First-principles data

ZnSnGePAs [P1]; r2SCAN; cell length a: 3.950 Å; unit-cell edge length b: 4.811 Å; c: 6.256 Å; theoretical density: 5.484 g/cm³; average nearest-neighbor distance: 2.453 Å; average distance from As to its 4 nearest neighbors: 2.574 Å
delafossite AgInO2 [R-3m]; HSE06; cell length a: 3.300 Å; c: 18.90 Å; theoretical density: 7.115 g/cm³; average nearest-neighbor distance: 2.108 Å; average distance from In to its 6 nearest neighbors: 2.184 Å [lab value: a = 3.277, c = 18.878 Å (diffraction)]
LuNbCo4 [F-43m]; PBEsol; cell length a: 6.761 Å; theoretical density: 10.82 g/cm³; average nearest-neighbor distance: 2.522 Å; average distance from Nb to its 16 nearest neighbors: 2.835 Å
PdNiIn2Bi [P3m1]; r2SCAN; cell length a: 4.486 Å; c: 5.929 Å; theoretical density: 9.701 g/cm³; average nearest-neighbor distance: 2.770 Å; average distance from Ni to its 11 nearest neighbors: 2.923 Å
HfSiC2 [Pmc21]; r2SCAN; cell length a: 3.339 Å; unit-cell edge length b: 6.154 Å; c: 4.932 Å; theoretical density: 7.557 g/cm³; average nearest-neighbor distance: 1.946 Å; average distance from Hf to its 4 nearest neighbors: 2.177 Å
Ba4Sb2Sn2AsP [Pm], 1 + 1 superlattice; r2SCAN (remark: doubtful); cell length a: 7.685 Å; c: 11.49 Å
ordered Ga0.5Al0.5O [R-3m]; r2SCAN; cell length a: 2.800 Å; c: 18.20 Å; theoretical density: 5.186 g/cm³; average nearest-neighbor distance: 1.931 Å; average distance from Al to its 6 nearest neighbors: 1.890 Å
B2 RuSi; r2SCAN; cell length a: 2.915 Å; theoretical density: 8.657 g/cm³; average nearest-neighbor distance: 2.525 Å; average distance from Si to its 8 nearest neighbors: 2.525 Å [lab value: a = 2.909 Å (CsCl type), density = 8.5 g/cm³ (β, B2)]
Ti2Fe3As2 [R3m]; HSE06; cell length a: 3.969 Å; c: 19.35 Å; theoretical density: 7.795 g/cm³; average nearest-neighbor distance: 2.395 Å; average distance from Ti to its 11 nearest neighbors: 2.598 Å
pyrite-type PdSe2; PBEsol; cell length a: 6.153 Å; theoretical density: 7.538 g/cm³; average nearest-neighbor distance: 2.492 Å; average distance from Pd to its 6 nearest neighbors: 2.571 Å [lab value: PdSe2 (distorted pyrite-type orthorhombic, Pbca): density = 6.77 g/cm³]
wolframite-type ScNbO4 [P2/c]; HSE06; cell length a: 4.813 Å; unit-cell edge length b: 5.679 Å; c: 5.087 Å; theoretical density: 4.822 g/cm³; average nearest-neighbor distance: 1.935 Å; lattice parameter β (conventional cell): 91.23 °
In2O, free-standing 2D crystal, two layers, parallel, In over O; r2SCAN+D3(BJ); cell length a: 3.176 Å; average nearest-neighbor distance: 2.412 Å; thickness between the outermost atoms: 9.934 Å; interlayer separation d (center to center): 6.801 Å
Pt2Ni [I4/mmm]; PBEsol; cell length a: 2.718 Å; c: 11.02 Å; theoretical density: 18.32 g/cm³; average nearest-neighbor distance: 2.588 Å; average distance from Ni to its 12 nearest neighbors: 2.631 Å
Y2PdPb [P21/m]; r2SCAN; cell length a: 6.145 Å; unit-cell edge length b: 4.427 Å; c: 8.119 Å; theoretical density: 7.899 g/cm³; average nearest-neighbor distance: 2.959 Å; lattice parameter β (conventional cell): 110.7 °
Mg2C3 [C2/m]; r2SCAN; cell length a: 4.763 Å; unit-cell edge length b: 4.669 Å; c: 5.006 Å; theoretical density: 2.604 g/cm³; average nearest-neighbor distance: 1.687 Å; lattice parameter β (conventional cell): 104.2 ° [lab value: a = 4.831, b = 4.7 Å (synchrotron powder X-ray diffraction, on the paper's own axes), density = 2.58 g/cm³ (β, monoclinic)]
BaMg2CuIn [I4mm]; PBEsol; cell length a: 4.621 Å; c: 12.20 Å; theoretical density: 4.646 g/cm³; average nearest-neighbor distance: 2.886 Å; average distance from Ba to its 16 nearest neighbors: 3.680 Å